First-principles data

DFT (LDA) gives Ni2La2AsP [P-6m2] a density of states within about 0.2 eV of the Fermi energy of 0.452 states/eV per atom.
SG4 predicts that HfSc2Te4 [Cmmm] has a density of states within about 0.2 eV of the Fermi energy of 0.551 states/eV per atom.
SCAN gives Co4NbSc [F-43m] a density of states within about 0.2 eV of the Fermi energy of 1.241 states/eV per atom.
SOGGA predicts that chromium monocarbide [Fm-3m] (ε_biax = -1.6% in the (110) plane) has a density of states within about 0.2 eV of the Fermi energy of 1.007 states/eV per atom, a mean magnitude of the group velocity on the Fermi surface of 3.191 10⁵ m/s, a spin polarisation of the electronic states near the Fermi level of 16.78 %, a maximum atom-resolved spin moment of 0.265 Bohr magnetons, an energy difference ΔE with respect to the unstrained lattice of 8.157 meV/atom and a direction-averaged in-plane stress σip (positive for tension) of -9.777 GPa.
MS-B86bl gives Si4C3Ge [Pmm2] (ε_biax = +2% in the (001) plane) a density of states within about 0.2 eV of the Fermi energy of 0.095 states/eV per atom and a direction-averaged in-plane stress σip (positive for tension) of 5.919 GPa.
LDA+SOC predicts that InPd2Y [P6_3/mmc] (at 9 GPa) has a density of states within about 0.2 eV of the Fermi energy of 0.562 states/eV per atom.
DFT-HSE06 gives IrMoSr [P4/nmm] a density of states within about 0.2 eV of the Fermi energy of 0.682 states/eV per atom, an arithmetic mean of the Voigt and Reuss shear moduli of 31.10 GPa, a Young's modulus E in the Hill approximation of 81.96 GPa, a stiffness matrix element C11 of 179.2 GPa, a stiffness matrix element C12 of 91.87 GPa and a stiffness matrix element C13 of 48.16 GPa.
PBEsol+SOC predicts that Sr2Cr3As2O2 [I-4m2] (at 12 GPa) has a density of states within about 0.2 eV of the Fermi energy of 0.324 states/eV per atom, a maximum atom-resolved spin moment of 2.839 Bohr magnetons and a maximum on-site orbital magnetic moment (absolute value) of 0.036 Bohr magnetons. Experimentally, Sr2Cr3As2O2 (I4/mmm) at ambient pressure has an ordered moment of 2.68 μB (for Cr, neutron powder diffraction).